Computed values

NaGaTe2 in P-4m2, No. 115 / DFT (r2SCAN) / cell volume per atom: 34.1 A^3/atom
ordered GaTe0.5S0.5 in R3m, No. 160 / rev-vdW-DF2 / cell volume per atom: 26.4 A^3/atom
ScNi5 in F-43m, +1.6% biaxial strain in the (111) plane / DFT (r2SCAN) / cell volume per atom: 12.3 A^3/atom; vs experimental value: unstrained ScNi5 (P6/mmm): volume = 12.34 Å³/atom (diffraction)
La2Zr2O5Te2 in I4/mmm, No. 139, at 3 GPa / DFT (r2SCAN) / cell volume per atom: 19.9 A^3/atom
zinc-blende GaSb in F-43m / DFT (r2SCAN) / cell volume per atom: 28.8 A^3/atom
NiAu2CuSn2 in Immm, No. 71, +1.5% uniaxial deformation along [001] / vdW-DF2 / cell volume per atom: 21.2 A^3/atom
LaFeSi2 in C2/m, No. 12 / PET-OMat-S (machine-learned potential) / cell volume per atom: 18.2 A^3/atom
B2AsP in P-4m2, No. 115 / GFN1-xTB (tight binding) / cell volume per atom: 12.5 A^3/atom
Ca2SnSe3 in P-3m1, No. 164 / DFT (r2SCAN) / cell volume per atom: 26.9 A^3/atom
CaYAgIn in F-43m / PET-MAD-S 1.6 (machine-learned potential) / cell volume per atom: 25.8 A^3/atom
CuSn4 in Ccce, No. 68, -1% uniaxial deformation along [010] / DFT (PBEsol) / cell volume per atom: 23.2 A^3/atom
Cu2Al3 in P-3m1 / SCAN / cell volume per atom: 14.3 A^3/atom
TaRu5Si4 in P4/mmm, No. 123, at 4 GPa / DFT (PBEsol) / cell volume per atom: 12.7 A^3/atom
Zr3Si5 in P-62m / LAK / cell volume per atom: 17.0 A^3/atom
Zn4AsPN6 in Cm, No. 8, +1% biaxial strain parallel to (010) / PET-OMAD-S (machine-learned potential) / cell volume per atom: 11.1 A^3/atom
aluminium niobate (AlNbO4) in Pnc2, No. 30, +2.4% uniaxial deformation along [100] / SevenNet-0 (machine-learned potential) / cell volume per atom: 10.6 A^3/atom
In3PAs2 in Imm2 / DFT (PBEsol) / cell volume per atom: 27.3 A^3/atom
MgCd2S2Se in Imm2, No. 44, at 3 GPa / DFT-LDA / cell volume per atom: 23.4 A^3/atom
Hg3Te2Cl2 in I213, No. 199 / MACE-MPA-0 (machine-learned potential) / cell volume per atom: 32.1 A^3/atom; vs experimental value: volume = 29.01 Å³/atom (diffraction)
TiNb2Pt in P42/mmc, No. 131 / DFT-LDA / cell volume per atom: 16.3 A^3/atom
SnPt3S8 in C2/m / BEEF-vdW (remark: doubtful: it relaxed to a cell whose proportions differ from the given one's by over 8%) / cell volume per atom: 22.5 A^3/atom
Ta2W2Ru in I4/mmm, No. 139 / DFT (PBEsol) / cell volume per atom: 16.0 A^3/atom
ordered Hf0.5Zr0.5S2 in C2/m, No. 12, -3% uniaxial deformation along [010] / r²SCAN+D3(BJ) / cell volume per atom: 22.5 A^3/atom
zirconium trisulphide (ZrS3) in P21/m, No. 11, +1% uniaxial deformation along [100] / PET-OMat-S+D3(BJ) (machine-learned potential) / cell volume per atom: 20.3 A^3/atom
ordered Bi2AsSe1.5S0.5 in Cm, No. 8 / DFT (r2SCAN) / cell volume per atom: 28.3 A^3/atom
LiTlBr2 in Cmcm, No. 63 / r²SCAN+rVV10+SOC / cell volume per atom: 28.9 A^3/atom
KAg3HfSe4 in P-43m / r²SCAN+D3(BJ)-ATM / cell volume per atom: 29.7 A^3/atom
KLi2VSe4 in I-42m / PET-MAD-S 1.6+D3(BJ) (machine-learned potential) / cell volume per atom: 24.8 A^3/atom
ScRhPt2 in P4/mmm, +2% uniaxial strain along [100] / PET-OMat-S (machine-learned potential) / cell volume per atom: 15.8 A^3/atom
YZrP2 in P4/mmm, No. 123 / DFT (r2SCAN) / cell volume per atom: 20.4 A^3/atom
HfPtS4 in P-3m1, No. 164 / rev-vdW-DF2 / cell volume per atom: 20.1 A^3/atom
ZnGa2STe2Se in P1, No. 1, +0.8% biaxial strain parallel to (100) / DFT (PBEsol) / cell volume per atom: 26.2 A^3/atom